Simulation summary

tetragonal WSi2 in I4/mmm, no. 139, W-site vanadium, 1 out of 9
functional: PBEsol
lattice constant a: 3.194 Å
lattice constant c: 7.815 Å
mean distance from the doped site to its 10 nearest neighbours: 2.576 Å
change in volume per atom: -0.674 %

Sn2SiGe3 in P3m1, no. 156, Sn-site Sb (Sb_Sn) (next to 4 Sn), 1 out of 12
functional: revPBE
remark: doubtful: it includes the strain energy of another functional's geometry
substitution energy: 0.08 eV

ordered In1.5Al0.5BSb3 in P2, no. 3, Sb-site Si (Si_Sb) (next to 1 B), 1 out of 12
functional: PBEsol
substitution energy: 0.34 eV

zinc-blende GaP in F-43m, Sb substituting for P, 1 in 16
functional: PET-MAD-S 1.6 (machine-learned potential)
substitution energy: 1.06 eV

Janus SnSSe, two-dimensional (2D) nanosheet, 1-layer-thick film
functional: optB88-vdW
calculated smallest direct gap: 1.322 eV

CSi3 (11-20) surface in P3m1, no. 156, film thickness 6.8 Å
functional: MEAM (force field)
surface energy: 1.91 J/m2

TaMoS2Se2 in R3m, no. 160
functional: PBE+D3(BJ)
lattice constant a: 3.294 Å
lattice constant c: 36.30 Å

Mg4H2O5 in P-3m1, no. 164, two-dimensional (2D) nanosheet, 1-layer-thick film
functional: PET-OMAD-S+D3(BJ) (machine-learned potential)
cleavage energy: 0.94 J/m2

ZrO2, slab model of the (101) surface, t ≈ 15 Å, outermost O atoms replaced with Se
functional: r²SCAN+D3(BJ)
electron affinity: 4.62 eV

Ag in Fm-3m, no. 225
functional: PBE
volume: 17.8 Å³/atom
experiment: volume = 17.06 Å³/atom (diffraction)

ordered Sn0.25Ge0.75 in P3m1, no. 156, neutral vacancy on the Ge sublattice (V_Ge) (next to 4 Ge), 36-atom simulation cell, Ge-rich chemical potentials
functional: PBEsol
formation energy: 0.97 eV

RuCoAl2 (110) surface in Fm-3m, no. 225, film thickness 6.2 Å
functional: PBEsol
work function: 4.84 eV

B1 BaSe (001) surface, film thickness 6.7 Å
functional: PBE+D3
ionization potential: 4.19 eV
experiment: BaSe (cubic, Fm-3m): ionisation energy = 4.7 eV (298 K, photoelectric threshold)

Al3GaSb4 in P-43m
functional: PBEsol
shear modulus (Hill average): 29.35 GPa
Young's modulus (Hill average): 74.44 GPa
elastic constant C11: 80.77 GPa
elastic constant C12: 39.89 GPa
elastic constant C44: 37.40 GPa

cubic RbMgF3, neutral vacancy on the Mg sublattice (V_Mg), 40-atom supercell, elemental reference states
functional: SevenNet-0 (machine-learned potential)
formation energy: 11.19 eV

Sr3Sc2Cu2O5S2 in I4/mmm, no. 139, neutral vacancy on the Sr sublattice (V_Sr) (12-fold site), 28 atoms per supercell
functional: PBEsol
remark: doubtful
net spin moment of the cell: 0.349 μB
largest spin moment on one atom: 0.036 μB

ordered Hf0.5Zr0.5O2 (010) surface in Pmmn, no. 59, film thickness 8.9 Å
functional: PBE
ionization potential: 5.06 eV

GeC3 in P-4m2, no. 115
functional: MACE-MPA-0 (machine-learned potential)
remark: doubtful: the cell and its end members may not have kept one structure
energy of mixing from C and Ge in the Fd-3m structure: 708.3 meV/atom

AlGa5P6 in Cm, (010) surface, 11.7 Å film
functional: HSE06@PBE
electron affinity: 4.00 eV

In2ClBr in Amm2, sheet, 3 layers
functional: rev-vdW-DF2
cleavage energy: 0.32 J/m2

ordered TiSnS2Te1.5Se0.5, two-dimensional (2D) nanosheet
functional: MACE-MPA-0 (machine-learned potential)
energy of mixing from TiSnS2Se2 and TiSnS2Te2 as such sheets: -0.794 meV/atom

CoAg (10-10) surface in P63/mmc, no. 194, film thickness 4.6 Å
functional: PBEsol
magnetic moment: 0.85 μB/atom

Al4P2S3 (11-20) surface in P-6m2, no. 187, film thickness 11.3 Å
functional: vdW-DF-cx
work function: 4.76 eV

CsKAg2TiTe4 in Pma2, no. 28
functional: SCAN
calculated band gap: 1.07 eV